Computed values

When ZrAgIn₂ (No. 123) is calculated with vdW-DF-cx (remark: doubtful: it includes the strain energy of another functional's geometry), the formation energy from the elements is -0.29 eV per atom.
We ran r2SCAN on MgAuZn₂ (No. 139) (remark: without LO-TO splitting) and found that its ω_max(Γ) is 265 1/cm.
We ran HSE06 on NbAg4 (I4/m) (-2% biaxial strain in the (001) plane) and found that its computed band gap is 0.00 eV.
When Ti4PAsBiSb (P2/m) (+1.5% biaxial strain in the (001) plane) is calculated with HSE06, the computed band gap is 0.00 eV.
When In2Al2PSbAs2 (Pm) is calculated with MACE-MPA-0 (machine-learned potential), the Voigt–Reuss–Hill shear modulus is 26.47 GPa, the polycrystalline Young's modulus (Hill) is 69.38 GPa, the max. Γ phonon freq. (computed cell) is 380.3 1/cm, the mixing energy relative to In₂Al₂PAs₃ and In₂Al₂PSb₃ in the Pmm2 structure is 14.03 meV per atom, the νH is 0.310 and the calculated Vickers hardness (empirical relation) is 3.997 GPa.
We ran PET-MAD-S 1.6+D3(BJ) (machine-learned potential) on β-GaS (No. 194) (uniaxial strain ∥ [0001]: +2.25%) and found that its average volume per atom is 21.7 Å³/atom. As measured, unstrained GaS (P63/mmc) has a volume of 21.57 Å³/atom (diffraction).
We ran HSE06 on KCu₂NbS₄ (No. 40) and found that its computed band gap is 2.81 eV.
When IrIn2 (Fm-3m) is calculated with AM05+SOC, the wavenumber of the lowest-lying optical phonon at the Brillouin zone centre (negative if imaginary) is 146.8 1/cm.
When MnBeGeSiAs₄ (No. 82) is calculated with BLYP, the net magnetization is 0.62 μB/atom.
When Pd₃MgCu₂ (No. 164) is calculated with WC, the computed band gap is 0.00 eV.
When Tl2Pb2S3 (C2/m) (-1% biaxial strain in the (001) plane) is calculated with r2SCAN+rVV10, the d_max from Tl to its first coordination shell is 3.264 Å and the perpendicular strain ε⊥ along the (001) normal is 0.897 %.
We ran PBEsol on KNaLi₂Be₄Sb₄ (No. 12) and found that its hole eff. mass (directional harmonic avg.) is 0.287 m_0, its Voigt–Reuss–Hill shear modulus is 23.95 GPa, its polycrystalline Young's modulus (Hill) is 59.29 GPa, its max. Γ phonon freq. (computed cell) is 515.6 1/cm, its νH is 0.238 and its longitudinal sound speed in the polycrystalline material is 4.145 km s⁻¹.
When MgVI₄ (No. 166) is calculated with HSE06+D3(BJ), the max. atomic spin moment ms is 2.819 μB.
When Ra₂Mg₄Se₃S₃ (No. 5) is calculated with PBEsol, the average volume per atom is 24.9 Å³/atom.
When LaAg₄Zn (No. 65) is calculated with MACE-MPA-0 (machine-learned potential), the formation energy from the elements is -0.23 eV per atom.
When TaV₂MoO₆ (No. 146) is calculated with PBEsol (remark: doubtful: it relaxed to a cell whose proportions differ from the given one's by over 8%), the Voigt–Reuss–Hill shear modulus is 60.73 GPa, the polycrystalline Young's modulus (Hill) is 166.5 GPa, the stiffness matrix element C11 is 235.4 GPa, the stiffness matrix element C12 is 181.6 GPa, the stiffness matrix element C13 is 196.1 GPa and the stiffness matrix element C33 is 382.4 GPa.